DFT results

PET-MAD-S 1.6 (machine-learned potential) gives monoclinic ZnInAl3 in Cm, monoclinic a cell volume per atom of 19.1 A^3/atom.
PET-OMAD-S (machine-learned potential) predicts that triclinic ZnCdSi2P3As in P1, triclinic has a formation energy from the elements of -0.22 eV per atom.
DFT-r2SCAN gives La2Se2HF in P-6m2 a formation energy from the elements of -2.55 eV per atom.
PET-OMat-S (machine-learned potential) gives cubic Ta6GaSi in Pm-3, cubic a formation energy from the elements of -0.18 eV per atom.
DFT-r2SCAN gives monoclinic PbTaNbO6 in Cm, monoclinic an ω_max(Γ) of the simulation cell of 837.9 cm⁻¹ and a formation energy referenced to the C2/m phases of PbNb2O6 and PbTa2O6 of -1.170 meV/atom.
DFT-HSE06 gives monoclinic Tl3In2Cl2Br3 in Cm, monoclinic (+2.4% (001) biaxial strain) a length of lattice vector a of 15.94 angstrom, a unit-cell edge length b of 4.808 angstrom, a length of lattice vector c of 11.18 angstrom, a D_calc of 5.130 g/cc, an average nearest-neighbor distance ⟨d_NN⟩ of 3.275 angstrom and a shortest bond length from In to its first coordination sphere of 3.231 angstrom.
DFT-r2SCAN predicts that rhombohedral Ca2LaTaO6 in R-3, rhombohedral has an effective mass of electrons of 0.78 m₀.
PET-OMAD-S (machine-learned potential) gives orthorhombic Ta3Ga3B in Imm2, orthorhombic a formation energy from the elements of -0.13 eV per atom.
MACE-MPA-0 (machine-learned potential) predicts that DySc4 in I4/mmm has a c44 of 40.53 GPa, a ν_H of 0.274, a polycrystalline longitudinal sound velocity of 4.360 km s⁻¹, a transverse sound velocity v_t of the polycrystalline aggregate of 2.432 km s⁻¹ and a Debye temperature (elastic) of 272.2 K.
DFT-PBEsol gives monoclinic NbWSe4 in P2/m, monoclinic an average DOS within approximately ±0.2 eV of the Fermi level of 0.508 states/eV per atom.
DFT-r2SCAN gives Fe2GaV in Fm-3m (-1.5% biaxial strain in the (001) plane) an average in-plane normal stress (+ tensile, − compressive) of -7.226 GPa.
DFT-PBEsol predicts that monoclinic BiScS3 in P21/m, monoclinic (remark: without LO-TO splitting) has a highest-frequency Γ mode without LO–TO splitting of 338 cm⁻¹.
MS0 predicts that hexagonal FrLuTe2 in P63/mmc, hexagonal has a calculated E_g of 1.67 eV.
DFT-PBEsol predicts that monoclinic Cu2B2STeSe2 in C2, monoclinic has a formation energy from the elements of -0.11 eV per atom.
DD-RSH-CAM predicts that monoclinic LaSc2H3At6 in Cm, monoclinic (using the LaSc2F3At6 cell parameters) has a calculated E_g of 3.15 eV.
MACE-MPA-0 (machine-learned potential) predicts that orthorhombic Ca2ScN3 in Immm, orthorhombic has an isotropic shear modulus μ (Hill approximation) of 43.83 GPa, an isotropic Young's modulus in the Voigt–Reuss–Hill (VRH) scheme of 115.5 GPa, a ν_H of 0.317, a polycrystalline longitudinal sound velocity of 7.030 km s⁻¹, a transverse sound velocity v_t of the polycrystalline aggregate of 3.639 km s⁻¹ and a Debye temperature (elastic) of 503.5 K.
WC predicts that monoclinic HgAlSBr in Cm, monoclinic has a calculated E_g of 1.60 eV.
WC gives orthorhombic Ti5Pt3 in Cmmm, orthorhombic an average DOS within approximately ±0.2 eV of the Fermi level of 1.315 states/eV per atom.
DFT-PBEsol gives rhombohedral SrAg2PbCl6 in R-3, rhombohedral a cell volume per atom of 28.2 A^3/atom.
r2SCAN+rVV10 gives hexagonal PdCu3 in P63/mmc, hexagonal a cell volume per atom of 12.3 A^3/atom. In the lab, PdCu3 (P4/mmm) shows a volume of 12.50 Å³/atom (diffraction).
DFT-PBEsol gives trigonal In3AlAs2Bi2 in P3m1, trigonal a cell volume per atom of 31.3 A^3/atom.
DFT-r2SCAN predicts that tetragonal KAlF2Cl2 in P4/mmm, tetragonal has a calculated E_g of 6.01 eV.
DFT-HSE06 gives Ba2ScTiO6 in Fm-3m (on the lattice of Ba2ScSnO6) a calculated E_g of 0.00 eV.
DFT-PBEsol gives tetragonal MgHgSi2As4 in I-4, tetragonal an effective mass of electrons of 0.07 m₀.
r2SCAN+rVV10 gives tetragonal HfPt in P4/nmm, tetragonal a formation energy from the elements of -0.95 eV per atom. In experiments on HfPt (Cmcm), the formation enthalpy is -226 kJ/mol (experimental value quoted from Gachon et al.).
rMS-RPBEl gives β-Nb2N an average DOS within approximately ±0.2 eV of the Fermi level of 0.383 states/eV per atom.
r2SCAN+SOC gives monoclinic ZrTaV10 in C2/m, monoclinic a formation energy from the elements of 0.10 eV per atom.
DFT-PBEsol predicts that PtIrGe2 in Pmc21 has a cell volume per atom of 15.7 A^3/atom.
DFT (LDA) gives tetragonal NaCdP in P4/nmm, tetragonal a c33 of 81.87 GPa, a c44 of 19.39 GPa, a ν_H of 0.295, a polycrystalline longitudinal sound velocity of 4.142 km s⁻¹, a transverse sound velocity v_t of the polycrystalline aggregate of 2.233 km s⁻¹ and a Debye temperature (elastic) of 270.4 K.
optPBE-vdW gives tetragonal KRb3Sr4As4 in I4mm, tetragonal a formation energy from the elements of -0.86 eV per atom.
DFT (LDA) gives trigonal In6P2AsSb3 in P3m1, trigonal a formation energy from the elements of -0.11 eV per atom.
DFT-r2SCAN predicts that In2BP3 in I-4m2 (-1.5% uniaxial strain along [001]) has a length of lattice vector a of 3.791 angstrom, a length of lattice vector c of 16.96 angstrom, a D_calc of 4.543 g/cc, an average nearest-neighbor distance ⟨d_NN⟩ of 2.314 angstrom, a shortest bond length from P to its first coordination sphere of 2.152 angstrom and a longest P–neighbour distance in the first coordination sphere of 2.476 angstrom.